DFT results

* Mg3Cd3Zn6Se4S8 [Cm]: GGA-PBEsol theoretical density 4.237 g/cm3, mean nearest-neighbor separation 2.390 angstrom, cell length a 6.889 angstrom, b 11.94 angstrom, unit-cell edge length c 13.10 angstrom, conventional-cell β 90.03 degrees
* LiCuZr4Sb6 [I-42m]: GGA-PBEsol theoretical density 7.413 g/cm3, mean nearest-neighbor separation 2.861 angstrom, cell length a 5.531 angstrom, unit-cell edge length c 17.07 angstrom, average distance from Cu to its 8 nearest neighbors 2.853 angstrom, average distance from Li to its 8 nearest neighbors 2.909 angstrom
* TaNbMo2As8 [P1]: r²SCAN theoretical density 8.379 g/cm3, mean nearest-neighbor separation 2.587 angstrom, cell length a 4.910 angstrom, b 6.758 angstrom, unit-cell edge length c 7.032 angstrom, average distance from Nb to its 11 nearest neighbors 2.845 angstrom
* SrSnO2 [P21/c]: GGA-PBEsol theoretical density 5.847 g/cm3, mean nearest-neighbor separation 2.210 angstrom, cell length a 5.074 angstrom, b 10.39 angstrom, unit-cell edge length c 5.140 angstrom, conventional-cell β 92.60 degrees
* Mg8S6TeSe [Pm]: GGA-PBEsol theoretical density 2.555 g/cm3, mean nearest-neighbor separation 2.473 angstrom, cell length a 9.649 angstrom, b 4.123 angstrom, unit-cell edge length c 9.722 angstrom, conventional-cell β 94.33 degrees
* Ga2Al2P3N [I-42m]: LDA theoretical density 3.651 g/cm3, mean nearest-neighbor separation 2.103 angstrom, cell length a 5.168 angstrom, unit-cell edge length c 20.46 angstrom, average distance from P to its 4 nearest neighbors 2.330 angstrom, average distance from N to its 4 nearest neighbors 1.974 angstrom
* Hf2NbMo3N6 [P-62m]: GGA-PBEsol theoretical density 10.77 g/cm3, mean nearest-neighbor separation 2.185 angstrom, cell length a 5.058 angstrom, unit-cell edge length c 5.720 angstrom, average distance from Nb to its 6 nearest neighbors 2.257 angstrom, average distance from Hf to its 6 nearest neighbors 2.262 angstrom
* MnFe2Co2Ni7 [P2/m]: r²SCAN theoretical density 8.765 g/cm3, mean nearest-neighbor separation 2.462 angstrom, cell length a 4.999 angstrom, b 3.519 angstrom, unit-cell edge length c 7.850 angstrom, conventional-cell β 107.5 degrees
* Pd3PtGe2Si2 [Pm]: GGA-PBEsol theoretical density 9.704 g/cm3, mean nearest-neighbor separation 2.455 angstrom, cell length a 5.675 angstrom, b 3.540 angstrom, unit-cell edge length c 6.096 angstrom, conventional-cell β 90.04 degrees
* Ba2CaPbTi4O12 [I4/mmm]: GGA-PBEsol theoretical density 6.168 g/cm3, mean nearest-neighbor separation 2.117 angstrom, cell length a 5.570 angstrom, unit-cell edge length c 15.71 angstrom, average distance from Ca to its 12 nearest neighbors 2.741 angstrom, average distance from Pb to its 12 nearest neighbors 2.763 angstrom
* In4SbAs3 [P-43m]: GGA-PBE theoretical density 5.341 g/cm3, mean nearest-neighbor separation 2.716 angstrom, cell length a 6.304 angstrom, average distance from Sb to its 4 nearest neighbors 2.817 angstrom, average distance from As to its 4 nearest neighbors 2.702 angstrom
* vacancy-ordered double perovskite Rb2SnCl6: GGA-PBEsol theoretical density 3.235 g/cm3, mean nearest-neighbor separation 2.696 angstrom, cell length a 10.10 angstrom, average distance from Rb to its 12 nearest neighbors 3.573 angstrom; vs expt.: a = 10.12 Å (K2PtCl6 type (J11))
* Hf3AsPS3 [P-6]: GGA-PBEsol theoretical density 7.960 g/cm3, mean nearest-neighbor separation 2.541 angstrom, cell length a 7.073 angstrom, unit-cell edge length c 3.551 angstrom, average distance from As to its 6 nearest neighbors 2.847 angstrom, average distance from P to its 6 nearest neighbors 2.753 angstrom
* TaTe4 [P4/mcc]: GGA-PBE theoretical density 7.527 g/cm3, mean nearest-neighbor separation 2.900 angstrom, cell length a 6.637 angstrom, unit-cell edge length c 6.925 angstrom, average distance from Ta to its 8 nearest neighbors 2.900 angstrom; vs expt.: a = 6.515, c = 6.811 Å (X-ray diffraction)
* HfSi2N4 [Pm]: GGA-PBE theoretical density 5.475 g/cm3, mean nearest-neighbor separation 1.787 angstrom, cell length a 7.951 angstrom, b 3.086 angstrom, unit-cell edge length c 7.990 angstrom, conventional-cell β 115.9 degrees
* PtPdNi2Si2Ge2 [Pm]: GGA-PBEsol theoretical density 9.229 g/cm3, mean nearest-neighbor separation 2.351 angstrom, cell length a 5.393 angstrom, b 3.497 angstrom, unit-cell edge length c 5.917 angstrom, conventional-cell β 90.15 degrees
* Ba4Zr2HfPbO12 [I4/mmm]: r²SCAN theoretical density 7.254 g/cm3, mean nearest-neighbor separation 2.266 angstrom, cell length a 5.965 angstrom, unit-cell edge length c 16.85 angstrom, average distance from Pb to its 6 nearest neighbors 2.154 angstrom, average distance from Hf to its 6 nearest neighbors 2.074 angstrom
* Co4NiPt2Cu5 [Pmm2]: GGA-PBE theoretical density 11.27 g/cm3, mean nearest-neighbor separation 2.522 angstrom, cell length a 2.624 angstrom, b 4.244 angstrom, unit-cell edge length c 13.27 angstrom, average distance from Ni to its 12 nearest neighbors 2.603 angstrom
* ZrSiN2O [Cc]: GGA-PBE theoretical density 3.466 g/cm3, mean nearest-neighbor separation 1.740 angstrom, cell length a 10.16 angstrom, b 5.723 angstrom, unit-cell edge length c 5.382 angstrom, conventional-cell β 91.37 degrees
* In2AlGaO6 [R3]: GGA-PBEsol theoretical density 6.587 g/cm3, mean nearest-neighbor separation 1.958 angstrom, cell length a 5.209 angstrom, unit-cell edge length c 13.59 angstrom, average distance from Al to its 6 nearest neighbors 1.943 angstrom, average distance from Ga to its 6 nearest neighbors 2.021 angstrom
* ScGaAl2O6 [P1]: GGA-PBEsol theoretical density 4.121 g/cm3, mean nearest-neighbor separation 1.819 angstrom, average distance from Sc to its 6 nearest neighbors 2.094 angstrom
* CoMg2Zn2O5 [Imm2]: GGA-PBE theoretical density 5.372 g/cm3, mean nearest-neighbor separation 2.129 angstrom, cell length a 3.016 angstrom, b 4.292 angstrom, unit-cell edge length c 15.20 angstrom, average distance from Zn to its 6 nearest neighbors 2.151 angstrom
* PdPt3GeSi3 [Pm]: GGA-PBEsol theoretical density 11.67 g/cm3, mean nearest-neighbor separation 2.432 angstrom, cell length a 5.611 angstrom, b 3.589 angstrom, unit-cell edge length c 5.996 angstrom, conventional-cell β 90.13 degrees
* Nb5VAs2 [P-4m2]: GGA-PBEsol theoretical density 8.701 g/cm3, mean nearest-neighbor separation 2.574 angstrom, cell length a 5.047 angstrom, unit-cell edge length c 4.986 angstrom, average distance from V to its 14 nearest neighbors 2.919 angstrom, average distance from Nb to its 14 nearest neighbors 2.921 angstrom